When NiSi (Pmmn) (uniaxial strain ∥ [100]: -1.5%) is calculated with LDA (remark: without LO-TO splitting), the top zone-centre optical mode is 428 cm-1. Experimentally, NiSi (Pnma) has a highest zone-centre phonon of 398 cm⁻¹ (film, Raman scattering at room temperature). We ran PBEsol on alpha-MnTe (P63/mmc) and found that its density of states within about 0.2 eV of the Fermi energy is 0.146 states/eV per atom and its highest spin magnetic moment among all atomic sites is 3.894 μ_B. Measurements on it find an ordered moment of 5 μB (NiAs type, for Mn). We ran PET-OMat-S (machine-learned potential) on SiGe<sub>9</sub> (Imm2) and found that its mean atomic volume is 23.5 A^3/atom. We ran SCAN on SiSn (R3m) and found that its calculated VBM–CBM gap is 0.00 eV. We ran r²SCAN on RuCoPtSi<sub>6</sub> (P3m1) (same cell size and shape as RuCoNiSi<sub>6</sub>) and found that its density of states within about 0.2 eV of the Fermi energy is 0.311 states/eV per atom. We ran PBE+D3(BJ) on Al<sub>2</sub>TeSe (R3m) and found that its mean atomic volume is 27.5 A^3/atom. We ran r²SCAN on HfZr<sub>2</sub>TiO<sub>8</sub> (Cm) (+0.75% isotropic strain within the (010) plane) and found that its calculated E<sub>g</sub> (direct) is 3.480 eV. When Ti<sub>8</sub>CN<sub>3</sub> (C222) (+3.6% isotropic strain within the (001) plane) is calculated with MS2, the density of states within about 0.4 eV of the Fermi energy is 0.518 states/eV per atom.